Formula, Symmetry, System, Functional, Remark, Result, observed
low-temperature phase manganese bismuth, #194, -, optB88-vdW, -, theoretical energy gap 0.00 eV, "band gap 0 eV (low-temperature phase, NiAs type, metallic, no gap)"
CoNi₄Si₁₀, #12, -1.5% uniaxial deformation along [010], MACE-MPA-0 (machine-learned potential), -, E_strain 1.530 meV/atom; uniaxial normal stress (compression negative) -2.435 GPa, -
CsMnI3, P63/mmc, +1% biaxial strain in the (0001) plane, HSE06, -, theoretical direct band gap 3.967 eV; highest spin moment of any atom 4.518 Bohr magnetons, "unstrained CsMnI3 (P63/mmc): ordered moment 3.7 μB (powder, for Mn, neutron diffraction)"
paraelectric lithium niobate, -, -1.5% biaxial strain parallel to (0001), LDA, -, cell length a 5.053 Å; unit-cell edge length c 13.72 Å; crystal density 4.854 g cm⁻³; average nearest-neighbor distance ⟨dNN⟩ 1.898 Å; shortest bond length from O to its first coordination sphere 1.882 Å; maximum first-shell O–neighbour separation r_max 1.963 Å, "unstrained LiNbO3 (R-3c): a = 5.138, c = 13.499 Å (diffraction); unstrained LiNbO3 (R3c): density 4.7 g/cm³ (single crystal, Li-deficient)"
Mg2PI, P3m1, -, PBE+D3(BJ), -, average volume per atom 29.1 Å3/atom, -
cubic BaMoO₃, -, -, PBE, -, average volume per atom 13.4 Å3/atom, -
rock-salt lanthanum nitride, #225, +2% biaxial strain parallel to (001), PBE+D3(BJ), -, E_strain 10.93 meV/atom; direction-averaged in-plane stress σip (positive for tension) 4.434 GPa, -
NiAuSi₄, #123, pressure: 6 GPa, PBE, doubtful, DOS within ~0.2 eV of EF 0.364 states/eV per atom, -
CeAsO, #129, -, r2SCAN, "doubtful: the cells may be in different spin or electronic states, so their differences needn't come from the stated change", magnetic moment per atom 0.30 μB/atom, -
WGeO₄, #119, -, PBEsol, -, enthalpy of formation -1.84 eV per atom, -
ReSSe, -, "two-dimensional crystal, in the unit cell of WSSe", LDA, -, DOS within ~0.2 eV of EF 0.366 states/eV per atom, -
ordered Ga₀.₅Al₀.₅N, #156, +2% biaxial strain parallel to (0001), GW (G0W0@PBE), -, theoretical energy gap 4.02 eV, -